## LiBa$_2$Ag$_3$Bi$_4$ in P$\bar{4}$m2
r²SCAN results
volume: 29.3 Å³/atom

## CaTi$_2$SnO$_6$ in Amm2
r²SCAN results
volume: 12.8 Å³/atom

## In2SnSe4 in C2/m
r2SCAN+rVV10 results
volume: 26.9 Å³/atom

## caesium silver bismuth chloride double perovskite
r²SCAN results
volume: 31.6 Å³/atom
experiment: volume = 31.43 Å³/atom (293 K, diffraction)

## Bi3SbO7 in Cmcm
r²SCAN results
volume: 14.7 Å³/atom
experiment: Bi3SbO7 (P-1): volume = 14.88 Å³/atom (diffraction)

## layered lithium niobite
r2SCANh results
volume: 9.4 Å³/atom
experiment: volume = 9.66 Å³/atom (diffraction)

## NaSn$_3$Se$_4$ in Cmmm
r2SCAN+rVV10 results
volume: 25.5 Å³/atom

## BaSb$_2$O(BO$_3$)$_2$ in Cmcm
r²SCAN results
volume: 17.4 Å³/atom